First-principles data

ordered GaP<sub>0.125</sub>As<sub>0.5</sub>Sb<sub>0.375</sub> in Cm was studied in CAM-B3LYP+SOC, where its calculated widest band gap in the vicinity of the Fermi level equals 2.834 eV and its calculated energy separation between the highest filled and lowest empty states equals 2.834 eV.

Within hybrid DFT (HSE06), a neutral S-site vacancy (V<sub>S</sub>) in barium sulfate in Pnma (48-atom supercell) (remark: doubtful) is found to have a calculated widest band gap in the vicinity of the Fermi level of 3.257 eV.

A substitutional Pb impurity at the Ag site (Pb<sub>Ag</sub>) in a sheet of silver tetrachloroaurate (sublattice concentration 1/6) was studied in hybrid DFT (HSE06), where its calculated widest band gap in the vicinity of the Fermi level equals 2.003 eV and its calculated energy separation between the highest filled and lowest empty states equals 0.000 eV.

A substitutional Cr impurity at the Mn site (Cr<sub>Mn</sub>) in FrMnF<sub>3</sub> in Pm-3m (sublattice concentration 1/6) was studied in RS-DDH, where its calculated widest band gap in the vicinity of the Fermi level equals 5.750 eV, its calculated energy separation between the highest filled and lowest empty states equals 5.750 eV, its M<sub>tot</sub> per cell equals 1 μ_B and its largest on-site spin moment equals 4.440 μ_B.

stannite Cu2CdSnS4 in I-42m was studied in DFT (r2SCAN) (remark: doubtful), where its calculated widest band gap in the vicinity of the Fermi level equals 0.466 eV. Experiment gives it a band gap of 1.29 eV (stannite, direct).

A substitutional S impurity at the Se site (S<sub>Se</sub>) (next to 1 Hf and 2 Sn) in Hf<sub>2</sub>ZrSn<sub>2</sub>Se<sub>10</sub> in P-1 (sublattice concentration 1/20) was studied in HSE06+D3(BJ), where its calculated widest band gap in the vicinity of the Fermi level equals 0.561 eV and its calculated energy separation between the highest filled and lowest empty states equals 0.561 eV.

Sb4O5Cl2 in P21/c was studied in DFT-PBEsol, where its calculated widest band gap in the vicinity of the Fermi level equals 2.524 eV and its calculated energy separation between the highest filled and lowest empty states equals 2.524 eV. In experiments on it, the band gap is 3.4 eV (powder, UV-vis absorption edge).

Within AM05, a substitutional Re impurity at the Mg site (Re<sub>Mg</sub>) in magnesium sesquicarbide in Pnnm (sublattice concentration 1/16) is found to have a calculated widest band gap in the vicinity of the Fermi level of 0.228 eV and a calculated energy separation between the highest filled and lowest empty states of 0.000 eV.

A substitutional Mn impurity at the Ga site (Mn<sub>Ga</sub>) in hexagonal gallium telluride in P6<sub>3</sub>/mmc (sublattice concentration 1/16) was studied in HSE06+D3(BJ), where its calculated widest band gap in the vicinity of the Fermi level equals 0.357 eV, its M<sub>tot</sub> per cell equals 4.001 μ_B and its largest on-site spin moment equals 4.281 μ_B. As measured, GaTe (P63/mmc) has a smallest direct gap of 1.45 eV (film, optical transmission).

Te substituting for Se in GeSe2 in C2/m (1 in 24) was studied in PBE0, where its calculated widest band gap in the vicinity of the Fermi level equals 2.433 eV and its calculated energy separation between the highest filled and lowest empty states equals 2.433 eV. Measurements on undoped GeSe2 (amorphous) find an optical gap of 2.24 eV (298 K, approximate).

Within HSE06+D3(BJ), Zr3Ti2S10 in P-1 is found to have a calculated widest band gap in the vicinity of the Fermi level of 1.229 eV and a calculated energy separation between the highest filled and lowest empty states of 1.229 eV.

Ba substituting for K in CsKCdPb in Ama2 (12.5% Ba) was studied in DFT-PBEsol, where its calculated widest band gap in the vicinity of the Fermi level equals 0.245 eV and its calculated energy separation between the highest filled and lowest empty states equals 0.000 eV.

A substitutional N impurity at the O site (N<sub>O</sub>) (site 2 of 6) in ordered Mg<sub>0.5</sub>Zn<sub>0.5</sub>O in Pm (sublattice concentration 1/16) was studied in PBE0@PBE, where its calculated widest band gap in the vicinity of the Fermi level equals 2.739 eV, its calculated energy separation between the highest filled and lowest empty states equals 2.739 eV, its M<sub>tot</sub> per cell equals 1 μ_B and its largest on-site spin moment equals 0.244 μ_B. As measured, Mg0.5Zn0.5O (alloy) has a band gap of 4.5 eV (film).

Within DFT (LDA), lead tetragermanate in C2 is found to have a calculated widest band gap in the vicinity of the Fermi level of 3.712 eV and a calculated energy separation between the highest filled and lowest empty states of 3.712 eV.

Within DD-RSH-CAM, Cr substituting for Ga in rhombohedral LaGaO3 in R-3c (1 in 8) is found to have a calculated widest band gap in the vicinity of the Fermi level of 7.123 eV, a calculated energy separation between the highest filled and lowest empty states of 7.123 eV, a M<sub>tot</sub> per cell of 3 μ_B and a largest on-site spin moment of 2.638 μ_B. Measurements on undoped LaGaO3 (Pnma) find a band gap of 4.4 eV.

Within hybrid DFT (HSE06), a neutral In-site vacancy (V<sub>In</sub>) (4-fold site) in barium indate in Pmm2 (36-atom supercell) (remark: doubtful: the moment doesn't fit the electron count, so bands are partly filled on this k-mesh) is found to have a calculated widest band gap in the vicinity of the Fermi level of 1.433 eV, a calculated energy separation between the highest filled and lowest empty states of 0.000 eV, a M<sub>tot</sub> per cell of 2 μ_B and a largest on-site spin moment of 0.812 μ_B. As measured, Ba2In2O5 (Ima2) has an optical gap of 2.94 eV (at an unstated temperature, by diffuse reflectance spectroscopy, on a polycrystal).